Calculated properties

We ran HSE06 on InNiRhSc (F$\bar{4}$3m) and found that its mean atomic volume is 16 Å³ per atom.

When AsPd$_{5}$Tl (P4/mmm) is calculated with HSE06, the mean atomic volume is 16 Å³ per atom.

We ran SevenNet-l3i5 (machine-learned potential) on AgBa$_{2}$O$_{6}$Sb (I4/m) and found that its mean atomic volume is 15 Å³ per atom.

We ran r2SCAN on Al$_{4}$As$_{2}$PSb (R3m) and found that its mean atomic volume is 24 Å³ per atom.

We ran r2SCAN on Ge$_{2}$LuNi$_{2}$ (Fmmm) and found that its mean atomic volume is 15 Å³ per atom.

We ran rVV10 on CaPdTe (F$\bar{4}$3m) and found that its mean atomic volume is 25 Å³ per atom.

We ran PBEsol on P$_{2}$ScZr (I4$_{1}$/amd) and found that its mean atomic volume is 18 Å³ per atom.

When Ag$_{3}$Pt (Pm$\bar{3}$m) (+2% [111] uniaxial strain) is calculated with PBEsol, the mean atomic volume is 16 Å³ per atom.

We ran HSE06 on AlMo$_{5}$ (Cmmm) and found that its mean atomic volume is 15 Å³ per atom.

We ran PET-OMat-S (machine-learned potential) on In$_{2}$NNi$_{6}$ (Fm$\bar{3}$m) and found that its mean atomic volume is 12 Å³ per atom.

We ran r2SCAN on AlGa$_{2}$La$_{3}$Y$_{3}$Zn$_{3}$ (Imm2) and found that its mean atomic volume is 25 Å³ per atom.

We ran MS-B86bl on ordered In$_{0.5}$Ga$_{0.25}$Al$_{0.25}$N (P$\bar{4}$2m) ((001)-plane biaxial strain: -3%) and found that its mean atomic volume is 13 Å³ per atom.

When Cu$_{2}$TiZn (F$\bar{4}$3m) is calculated with PBEsol, the mean atomic volume is 13 Å³ per atom.

When antifluorite dicalcium stannide (-1% [001] uniaxial strain) is calculated with TM, the mean atomic volume is 35 Å³ per atom.

We ran vdW-DF-cx on SrCaNI (P-3m1) (-1% biaxial strain in the (0001) plane) and found that its mean atomic volume is 24 Å³ per atom.

We ran r2SCAN on RuSn2 (I4/mcm) and found that its mean atomic volume is 20 Å³ per atom. Experimentally, it has a volume of 19.37 Å³/atom (diffraction).

When ordered Ge$_{0.75}$Sn$_{0.25}$ (R3m) is calculated with r2SCAN, the mean atomic volume is 26 Å³ per atom.

We ran r2SCAN on calcium magnesium nitride (CaMg$_{2}$N$_{2}$) (P$\bar{3}$m1) (-1.5% [0001] uniaxial strain) and found that its mean atomic volume is 13 Å³ per atom.

When Ba$_{2}$LaSe$_{6}$Ta (R$\bar{3}$) is calculated with PBEsol, the mean atomic volume is 30 Å³ per atom.

When CuO$_{2}$Rb (Cmcm) is calculated with r2SCAN, the mean atomic volume is 19 Å³ per atom. Experimentally, it has a volume of 19.50 Å³/atom (diffraction).

We ran LDA on Cu3Au-type InPt$_{3}$ and found that its mean atomic volume is 16 Å³ per atom. Experiment gives it a volume of 15.86 Å³/atom (diffraction).

We ran r2SCAN on Cu3Au-type Ir$_{3}$Ta (under 8 GPa) and found that its mean atomic volume is 14 Å³ per atom. As measured, Ir3Ta (Pm-3m) at ambient pressure has a volume of 14.70 Å³/atom (diffraction).

When GaO$_{2}$PS$_{2}$ (P1) is calculated with r2SCAN, the mean atomic volume is 19 Å³ per atom.

When ordered Sn$_{0.5}$Ge$_{0.5}$ (R$\bar{3}$m) (under 1 GPa) is calculated with MS0, the mean atomic volume is 28 Å³ per atom.